First-principles data

DFT-HSE06 gives a magnesium substitutional on titanium in Al2 Cr1 Cu1 Pt2 Ti2 (P-4m2) (site fraction 1/8) a DOS within ~0.4 eV of EF of 0.299 states/eV per atom.
DFT-HSE06 predicts that a neutral gallium vacancy in Ga1 Ir2 Zn1 (P4/mmm) (relative to the pure elements, supercell of 32 atoms) (remark: doubtful: it includes the strain energy of another functional's geometry) has a defect formation enthalpy ΔHf of 3.81 eV.
HSEsol gives a neutral gallium self-interstitial in Ca3 Ga2 Ge2 (Immm) (35-atom supercell) a DOS within ~0.4 eV of EF of 0.225 states/eV per atom.
PET-OMat-S (machine-learned potential) predicts that Ca2 Se2 Si1 Te2 (Cmmm) has an arithmetic mean of the Voigt and Reuss shear moduli of 17.88 GPa, a VRH Young's modulus of 44.70 GPa, a highest Γ-point phonon frequency of the simulation cell of 304.8 cm-1, an isotropic Poisson ratio (VRH) of 0.250, an isotropic aggregate VP of 3.698 km/s and a transverse wave speed cT in a polycrystalline solid of 2.135 km/s.
SevenNet-l3i5 (machine-learned potential) gives Er1 Ge1 Ti1 (P4/nmm) an atomic volume of 20.7 Å³ per atom. Measurements on it find a volume of 20.07 Å³/atom (diffraction).
DFT-HSE06 predicts that a (10-10)-oriented As1 Pd1 Rh1 surface (P-62m) (5.6 Å thin film) (remark: doubtful: it includes the strain energy of another functional's geometry) has a specific surface energy of 1.52 J m-2.
r2SCAN+SOC predicts that a neutral calcium vacancy (site 1 of 2) in As5 Ca8 Se1 (I-4) (28-atom supercell) has a DOS within ~0.4 eV of EF of 0.441 states/eV per atom.
DFT-r2SCAN predicts that a (10-10)-oriented Fr3 I1 O1 surface (P6_3/mmc) (21.1 Å thin film) has an electron affinity (EA) of 1.50 eV.
DFT-HSE06 gives a mercury substitutional on gold in Au2 Ca1 In1 (Fm-3m) (site fraction 1/16) a DOS within ~0.4 eV of EF of 0.314 states/eV per atom.
DFT-r2SCAN gives TiRu3O8 (P2/m) a DOS within ~0.4 eV of EF of 0.583 states/eV per atom.
rev-vdW-DF2 gives a magnesium substitutional on tin (4-fold site) in Ba2 Bi1 Pd4 Sn3 (P-4m2) (site fraction 1/9) (remark: doubtful: it includes the strain energy of another functional's geometry) a substitution energy of 0.00 eV.
DFT-HSE06 gives a tin substitutional on niobium (6-fold site) in Ba2 Nb2 O7 (Cmc2_1) (site fraction 1/8) a cell length a of 4.025 Å, a length of lattice vector b of 5.926 Å, a unit-cell edge length c of 14.05 Å, an average nearest-neighbor distance at the 6-coordinate dopant site of 2.067 Å and a ΔV/V (per-atom volumes) of -0.368 %.